DFT results

With LDA, we obtain for tetragonal Ba3O5Ti (I4/mcm) a calculated widest gap near the Fermi level of 2.608 eV and a calculated gap between filled and empty levels of 2.608 eV.
With HSE06@PBE, we obtain for rhombohedral LiS3Sb (R3c) a calculated widest gap near the Fermi level of 1.208 eV and a calculated gap between filled and empty levels of 1.208 eV.
With B3LYP, we obtain for trigonal Ga3InSSe3 (P3m1) ((0001) biaxial strain ε_∥ = +2%, ordered-cell indexing) a calculated widest gap near the Fermi level of 1.387 eV and a calculated gap between filled and empty levels of 1.387 eV.
Calculations on Si substituting for In (site 1 of 2) in InAl2N3 (Cm) (25% Si) with PBEsol yield a calculated widest gap near the Fermi level of 2.077 eV and a calculated gap between filled and empty levels of 0.000 eV.
Calculations on trigonal AlAs2Ga5P4 (P3m1) with PW91 yield a calculated widest gap near the Fermi level of 0.474 eV and a calculated gap between filled and empty levels of 0.474 eV.
Calculations on Zn substituting for Mg in diopside (CaMgO6Si2) (C2/c) (1-in-4 replacement) with PBEsol yield a calculated widest gap near the Fermi level of 4.690 eV and a calculated gap between filled and empty levels of 4.690 eV.
With r2SCAN, we obtain for rhombohedral C17Hf9PSi9 (R3m) a calculated widest gap near the Fermi level of 1.362 eV and a calculated gap between filled and empty levels of 0.000 eV.
Calculations on a neutral S vacancy defect (site 2 of 5) in monoclinic Mo3S5Se3W (Cm) (24-atom supercell) with HSE06@PBE yield a calculated widest gap near the Fermi level of 0.648 eV and a calculated gap between filled and empty levels of 0.648 eV.
With r2SCAN, we obtain for Si substituting for Ga (site 4 of 7) in Ga7As3PSb3 (P1) (1 in 14) a calculated widest gap near the Fermi level of 0.603 eV and a calculated gap between filled and empty levels of 0.000 eV.
With optB88-vdW, we obtain for 2H epsilon-GaSe ((0001) biaxial strain, ε_∥ = -0.75%) a calculated widest gap near the Fermi level of 0.846 eV and a calculated gap between filled and empty levels of 0.846 eV. In the lab, unstrained GaSe (2H epsilon layered hexagonal, P-6m2) shows a band gap of 1.96 eV (300 K, photoconductivity spectroscopy).
Calculations on Pb substituting for Sb in hexagonal F10NaSb3 (P6_3) (1-in-6 replacement) with r2SCAN yield a calculated widest gap near the Fermi level of 3.745 eV and a calculated gap between filled and empty levels of 1.039 eV. As measured, undoped F10NaSb3 (P63) has a band gap of 5.0 eV.
With PBE, we obtain for a neutral Ta interstitial in orthorhombic Li3O4Ta (Pmn2_1) (32-atom supercell) a calculated widest gap near the Fermi level of 2.985 eV and a calculated gap between filled and empty levels of 0.385 eV. In experiments on undoped Li3O4Ta (alloy, Fm-3m), the band gap is 4.65 eV.
With HSE06@PBE, we obtain for Ge substituting for Si (site 1 of 2) in SnSi3O8 (C2/m) (1 in 9) a calculated widest gap near the Fermi level of 4.675 eV and a calculated gap between filled and empty levels of 4.675 eV.
Calculations on zinc-blende GeSi with PBEsol0 yield a calculated widest gap near the Fermi level of 1.938 eV and a calculated gap between filled and empty levels of 1.938 eV. Measurements on Si0.5Ge0.5 (alloy, amorphous) find an optical gap of 1.45 eV (film, hydrogenated a-Si,Ge:H, about 50 at.% Ge, glow discharge, Tauc plot).
Calculations on monoclinic Ge3N8Si3 (Pm) with optB86b-vdW yield a calculated widest gap near the Fermi level of 3.453 eV and a calculated gap between filled and empty levels of 3.453 eV.
With PBEsol, we obtain for a neutral N interstitial in triclinic Mg3N8Si4Zn (P1) (32-atom supercell) a calculated widest gap near the Fermi level of 1.723 eV and a calculated gap between filled and empty levels of 0.526 eV.
With PBEsol, we obtain for rhombohedral CdSeTeZn (R3m) a calculated widest gap near the Fermi level of 0.669 eV and a calculated gap between filled and empty levels of 0.669 eV.
Calculations on HfPtSi (F-43m) with rSCAN yield a calculated widest gap near the Fermi level of 1.362 eV and a calculated gap between filled and empty levels of 1.362 eV.
Calculations on the neutral Li interstitial in orthorhombic GeO4Si (Cmmm) (-1.5% biaxial strain in the (001) plane ({001} in the parent tetragonal cell), 24-atom supercell) with PBEsol yield a calculated widest gap near the Fermi level of 3.349 eV and a calculated gap between filled and empty levels of 0.000 eV.
With PBE, we obtain for a neutral O vacancy defect (next to 2 Ti) in monoclinic BaO3Ti (Pm) (30-atom supercell) (remark: doubtful: the moment doesn't fit the electron count, so bands are partly filled on this k-mesh) a calculated widest gap near the Fermi level of 1.934 eV and a calculated gap between filled and empty levels of 0.000 eV. In experiments on undoped BaO3Ti (tetragonal, P4mm), the band gap is 3.2 eV.
With HSE06, we obtain for Sb substituting for Si in trigonal HSi (P-3m1) (1-in-18 replacement) a calculated widest gap near the Fermi level of 1.755 eV, a net spin moment of the cell of 1 μB and a largest spin moment on one atom of 0.070 μB.
With mBJ, we obtain for Pb2GeS4 (P21/c) a calculated widest gap near the Fermi level of 2.636 eV and a calculated gap between filled and empty levels of 2.636 eV. Experiment gives it a band gap of 2.29 eV (α, monoclinic).
Calculations on cubic AlBa2O6Ta (Fm-3m) with HSE06+D3(BJ) yield a calculated widest gap near the Fermi level of 5.206 eV and a calculated gap between filled and empty levels of 5.206 eV.
With r2SCAN+D3(BJ)-ATM, we obtain for P substituting for S (site 1 of 4) in W3MoS8 (Pmm2) (1 in 16) a calculated widest gap near the Fermi level of 0.683 eV and a calculated gap between filled and empty levels of 0.000 eV. In the lab, Mo0.25W0.75S2 (alloy, P63/mmc) shows a band gap of 2.27 eV (1 layer, 300 K, scanning tunnelling spectroscopy).